KLiSi2O5 in P21, #4; r2SCAN (remark: without LO-TO splitting); top zone-centre optical mode 1100 1/cm
CaYAlO4 in I4mm; r2SCAN (remark: without LO-TO splitting); top zone-centre optical mode 810 1/cm
ScPdGe in P-62m, #189; r2SCAN (remark: without LO-TO splitting); top zone-centre optical mode 261 1/cm
AgScZrSe4 in Imma, #74; r²SCAN+rVV10 (remark: without LO-TO splitting); top zone-centre optical mode 286 1/cm
Bi2OF4 in C2/c; r²SCAN+rVV10 (remark: without LO-TO splitting); top zone-centre optical mode 530 1/cm
BaCaF2 in R-3m; r2SCAN (remark: without LO-TO splitting); top zone-centre optical mode 311 1/cm
SrLaAl3O7 in Cmm2, #35; r2SCAN (remark: without LO-TO splitting); top zone-centre optical mode 937 1/cm
BaGeTeO6 in P-31c; r2SCAN (remark: without LO-TO splitting); top zone-centre optical mode 733 1/cm
Bi3NF6 in Pbcm, #57; r2SCAN (remark: without LO-TO splitting); top zone-centre optical mode 647 1/cm
Ba(BF4)F in Pmn21, #31; r2SCAN (remark: has imaginary modes; without LO-TO splitting); top zone-centre optical mode 1167 1/cm
CaCl2-type CaBr2 in Pnnm; r²SCAN+rVV10 (remark: without LO-TO splitting); top zone-centre optical mode 216 1/cm
PrCu2Si2 in I4/mmm, #139; r2SCAN (remark: without LO-TO splitting); top zone-centre optical mode 391 1/cm
PrCuSe2 in P21/c, #14; r2SCAN (remark: without LO-TO splitting); top zone-centre optical mode 191 1/cm
Cs2CaThTe4 in P2/m, #10; r²SCAN+rVV10 (remark: without LO-TO splitting); top zone-centre optical mode 180 1/cm
ilmenite AgSbO3 in R-3; r2SCAN (remark: without LO-TO splitting); top zone-centre optical mode 647 1/cm
Cu2MgSiSe2S2 in C2, #5; r2SCAN (remark: without LO-TO splitting); top zone-centre optical mode 484 1/cm
G-phase Hf6Ni16Si7; r2SCAN (remark: without LO-TO splitting); top zone-centre optical mode 421 1/cm
CrSiF6·4H2O in P21/c, #14; r²SCAN+U+rVV10 (remark: without LO-TO splitting); top zone-centre optical mode 3644 1/cm
Ba3Pt2O9 in R-3c, #167; r2SCAN (remark: without LO-TO splitting); top zone-centre optical mode 664 1/cm
Ni8Ir in I4/mmm, #139; r2SCAN (remark: without LO-TO splitting); top zone-centre optical mode 285 1/cm
La2CoPtO6 in P21/c; r²SCAN+U (remark: without LO-TO splitting); top zone-centre optical mode 616 1/cm
baddeleyite-type TaON; r2SCAN (remark: without LO-TO splitting); top zone-centre optical mode 845 1/cm; vs measured: highest zone-centre phonon 835 cm⁻¹ (powder, Raman at ambient conditions)
Y3ScS6 in R-3; r2SCAN (remark: without LO-TO splitting); top zone-centre optical mode 359 1/cm
CuGeO3 in R-3; r2SCAN (remark: without LO-TO splitting); top zone-centre optical mode 869 1/cm; vs measured: CuGeO3 (orthorhombic, Pmma): highest zone-centre phonon 880 cm⁻¹ (powder, 300 K, FT-Raman spectroscopy)
Li4GeO4 in Cmcm, #63; r2SCAN (remark: without LO-TO splitting); top zone-centre optical mode 764 1/cm; vs measured: highest zone-centre phonon 763 cm⁻¹ (powder, Raman at room temperature)
SrYO(BO3) in Pnma, #62; r2SCAN (remark: without LO-TO splitting); top zone-centre optical mode 1331 1/cm
Rb2ZrF6 in P-3m1, #164; r2SCAN (remark: without LO-TO splitting); top zone-centre optical mode 577 1/cm
Mn3Ga2O8 in C2/m, #12; r²SCAN+U (remark: without LO-TO splitting); top zone-centre optical mode 767 1/cm
AgTaWO6 in R3, #146; r2SCAN (remark: without LO-TO splitting); top zone-centre optical mode 998 1/cm
Li5TaO5 in C2/c; r2SCAN (remark: without LO-TO splitting); top zone-centre optical mode 832 1/cm
AgBiSnS4 in Imma; r²SCAN+rVV10 (remark: without LO-TO splitting); top zone-centre optical mode 318 1/cm
Na2CaV4O12 in P4/nbm; r2SCAN (remark: without LO-TO splitting); top zone-centre optical mode 986 1/cm